In$_{2}$Mg$_{2}$NaBa [#164]; LAK; ΔH$_{f}$: -0.25 eV atom⁻¹
RhBi$_{2}$ [#12]; r2SCAN+D3(BJ)-ATM; cell volume per atom: 24.2 Å³/atom [expt.: RhBi2 (P21/c): volume 24.14 Å³/atom (diffraction)]
Al$_{2}$CO (aluminium monoxycarbide) [#122]; evGW0@r2SCAN; calculated band-gap energy: 3.25 eV
ZrNi2Si2 [I4/mmm], +1.2% biaxial strain in the (001) plane; r2SCAN; strain component in the direction normal to (001): -1.230 %
Al$_{2}$AuNi [#156]; HSE06 (remark: without LO-TO splitting); ω$_{max}$(Γ): 362 cm-1
RuPbTeO$_{6}$ [#149]; HISS; hole effective mass (harmonic mean over directions): 2.186 mₑ; maximum local spin moment: 1.377 Bohr magnetons
Cu$_{2}$NiPt [#139]; PBEsol; frequency of the lowest Γ-point optical mode (negative values denote imaginary frequencies): 144.9 cm-1; basal-plane resistivity due to electron-phonon scattering at 300 K: 6.422 micro-ohm cm; c-axis resistivity due to electron-phonon scattering at 300 K: 7.234 micro-ohm cm; electron-phonon coupling parameter: 0.217; electronic mean free path ℓ at 300 K: 12.96 nm
hcp iridium, +3.6% biaxial strain in the (11-20) plane, other dimensions held; optB88-vdW; frequency of the lowest Γ-point optical mode (negative values denote imaginary frequencies): 88.68 cm-1
BiSc$_{4}$Sb$_{3}$S$_{4}$ [#107]; PBEsol; frequency of the lowest Γ-point optical mode (negative values denote imaginary frequencies): 44.55 cm-1
C$_{2}$Cl$_{4}$S$_{2}$ [#14], at 3 GPa; PET-OMat-S+D3(BJ) (machine-learned potential); cell volume per atom: 18.5 Å³/atom
ScLu$_{3}$S$_{8}$ [#1]; PBEsol; compression modulus: 81 GPa
Ag3SO4F [P-43m], at 4 GPa; rMGGAC; calculated direct gap E$_{g}$,dir: 2.287 eV
VNb$_{2}$Zr$_{2}$N$_{5}$ [#156], on the lattice of Ta2Nb2VN5; LDA; calculated band-gap energy: 0.00 eV
In$_{2}$BP$_{3}$ [#119]; PET-OMAD-S (machine-learned potential); Hill shear modulus: 37.32 GPa; Young's modulus (Voigt–Reuss–Hill average): 97.71 GPa; elastic stiffness c11: 139.6 GPa; elastic stiffness c12: 42.65 GPa; elastic stiffness c13: 64.22 GPa; elastic stiffness c33: 151.5 GPa
FeIrSrB$_{2}$ [#119]; MACE-MPA-0 (machine-learned potential); frequency of the lowest Γ-point optical mode (negative values denote imaginary frequencies): 87.29 cm-1
Al$_{2}$AsSb [#31]; PET-OMAD-S (machine-learned potential); compression modulus: 58 GPa
BiIn$_{2}$SbS$_{2}$ [#8], -3% uniaxial strain along [010], other dimensions held; rVV10 (remark: without LO-TO splitting); ω$_{max}$(Γ): 254 cm-1
RhHfP [#216]; HSE06; calculated band-gap energy: 1.55 eV
RbPtO6I [P312]; CAM-B3LYP; calculated band-gap energy: 7.00 eV
Ga$_{2}$ReMnSi$_{2}$ [#74]; r2SCAN; ΔH$_{f}$: -0.21 eV atom⁻¹
ZrRb$_{2}$Cl$_{2}$I$_{4}$ [#12], +1.5% biaxial strain in the (001) plane; r2SCAN; frequency of the lowest Γ-point optical mode (negative values denote imaginary frequencies): 10.40 cm-1
Cu$_{2}$Rh [#164]; BEEF-vdW; cell volume per atom: 13.2 Å³/atom
ZrBaN$_{2}$ [#129], at 8 GPa; PBEsol (remark: doubtful); orientationally averaged electronic relative permittivity ε$_{r}$,∞: 8.580; directionally averaged long-wavelength refractive index: 2.929
Cu5Si [R32]; PBEsol (remark: without LO-TO splitting); ω$_{max}$(Γ): 288 cm-1